Simulation summary

Bi12GeO20 (I23) by DFT (r2SCAN) → shear elastic modulus 33 GPa, Young's modulus E 84 GPa [lab value: shear modulus 34.95 GPa (cubic, single crystal, 295 K, Hill average of single-crystal constants, adiabatic, resonance), Young's modulus 82 GPa]
cubic boron monophosphide by r2SCAN+rVV10 → V/N 12 Å^3/atom [lab value: volume 11.77 Å³/atom (diffraction)]
TaVC (P21/m) by DFT (r2SCAN) → mass density 10.86 g cm⁻³, energy above the convex hull of competing phases 68 meV/atom, cohesive energy (E_coh) 7.31 eV per atom, DOS at the Fermi level 0.31 per eV per atom
h-BN (P63/mmc), Si on N's site by r2SCAN+rVV10, against HSE06's band edges → acceptor ionisation energy (EA − EV) 3.02 eV, ionization energy of the deepest defect level, measured from the nearer band edge 2.50 eV, peak emission energy Eem of the defect 1.94 eV, classical barrier for nonradiative carrier capture 1.67 eV
B2 TiFe, (2 1 1) surface, spin-paired calculation by DFT (r2SCAN) → WF 3.5 eV
Ta3N5 (Cmcm), (100) surface by DFT (r2SCAN) → surface energy σ 1.4 J/m^2
Ca2PtIrO6 (C2/m) by DFT (r2SCAN) → V/N 11 Å^3/atom
barium metaniobate (BaNb2O6) (Pmma) by hybrid DFT (HSE06) → computed min. direct gap 3.89 eV [lab value: BaNb2O6 (C2221): band gap 3.77 eV (powder, diffuse reflectance)]
KFeMo2O8 (P-3m1) by r2SCAN+U → formation energy from the elements -2.0 eV per atom
Cd2OTe (I-42d), (1 0 2) surface by DFT (r2SCAN) → IP 5.4 eV
YAu2Si2 (I4/mmm) by DFT (r2SCAN) → bulk modulus B0 127 GPa
Sc5AsS4 (Immm) by DFT (r2SCAN) → mass density 3.89 g cm⁻³, energy above the convex hull of competing phases 13 meV/atom, cohesive energy (E_coh) 5.49 eV per atom, DOS at the Fermi level 0.48 per eV per atom
VRu15B24 (P3m1) by DFT (r2SCAN) (remark: the magnetic order is undecided) → net magnetic moment μ 0.0 μB per atom
Fe5AlSi4 (P4/mmm), (1 1 2) surface, spin-paired calculation by DFT (r2SCAN) → surface energy σ 2.6 J/m^2
clinoenstatite (magnesium metasilicate) by DFT (r2SCAN) (remark: without LO-TO splitting) → maximum zone-center phonon frequency (no LO-TO splitting) 1151 cm-1 [lab value: MgSiO3 (R-3): highest zone-centre phonon 802 cm⁻¹ (powder, 293 K, Raman spectroscopy)]
Mn2CoSn (Imm2) by DFT (r2SCAN) → largest site-resolved magnetic moment 3.71 Bohr magnetons, saturation magnetisation μ_0M_s 0.00 T, absolute spin polarisation at the Fermi level 0.00 % [lab value: Mn2CoSn (F-43m): saturation moment per atom 0.745 μB (polycrystal, 5 K, SQUID)]
epsilon-indium sulphide, (0001) surface by r2SCAN+rVV10 → depth of the conduction band minimum below the vacuum level in semilocal DFT 5.92 eV, semi-local DFT ionization potential (IP) 7.00 eV
Al5C3N (P63/mmc) by DFT (r2SCAN) → total (electronic + ionic) dielectric constant 17
LaPtAu (Pmma) by r2SCAN+rVV10 → bulk modulus B0 110 GPa
La3Ni6Ga2 (Im-3m) by DFT (r2SCAN) → formation energy from the elements -0.4 eV per atom
Mn3Pt7 (C2/m), neutral V_Mn center by DFT (r2SCAN) → vacancy-induced Δμ_tot 4.46 Bohr magnetons
Ba2CaO3 (P-3m1), Zn_i center by a hydrogen-like model (on r2SCAN's band mass) (remark: a hydrogen-like estimate) → donor level below the CBM 0.01 eV, ionization energy of the deepest defect level, measured from the nearer band edge 0.02 eV
BaAg4Ga2 (I4/mmm), (3 2 1) surface by DFT (r2SCAN) (remark: perhaps lowered by a distortion) → surface energy σ 0.6 J/m^2
Mn3Ga2Al2 (C2/m), (1 1 2) surface by RPBE (remark: on (112), nearest to Mn) → activation barrier Ea for dissociating gaseous H2 on the surface, calculated with the RPBE functional 0.13 eV
LiInSnO4 (P4122) by r2SCAN+rVV10 → mass density 5.99 g cm⁻³, energy above the convex hull of competing phases 57 meV/atom, cohesive energy (E_coh) 4.68 eV per atom
Cu2CdGeSeS3 (Cm), (1 1 -2) surface by DFT (r2SCAN) → surface energy σ 0.5 J/m^2
mullite-type Al5O6(BO3) by derived from HSE06, and from the study of self-trapping (r2SCAN, with the carrier's self-interaction removed), with any spin-orbit correction → computed bandgap with any SOC correction, minus the depth of the hole polaron level 4.15 eV
KSn2Se4 (Cm) by DFT (r2SCAN) → mass density 4.18 g cm⁻³, energy above the convex hull of competing phases -3 meV/atom, cohesive energy (E_coh) 3.20 eV per atom [lab value: KSn2Se4 (monoclinic): density 4.38 g/cm³ (single crystal, calculated from X-ray cell)]
HfVB4 (P6/mmm), Y as a dilute alloying solute by DFT (r2SCAN) → solution energy of Y -1.80 eV, enthalpy of solution of Y at saturation 0.68 eV, lattice volume change per dissolved yttrium atom 4.5 Å3
Ti2TaSi2 (P4/mbm), (0 0 1) surface by DFT (r2SCAN) (remark: on the Ti side of (001), O next to Ti, H to Ta and Ti) → r²SCAN co-adsorption energy of adjacent H2O fragments -3.70 eV
TmTaO4 (P2/c) by DFT (r2SCAN) → bulk modulus B0 158 GPa
Cu2BeGeTe4 (I-42m) by r2SCAN+rVV10 → shear elastic modulus 29 GPa, Young's modulus E 75 GPa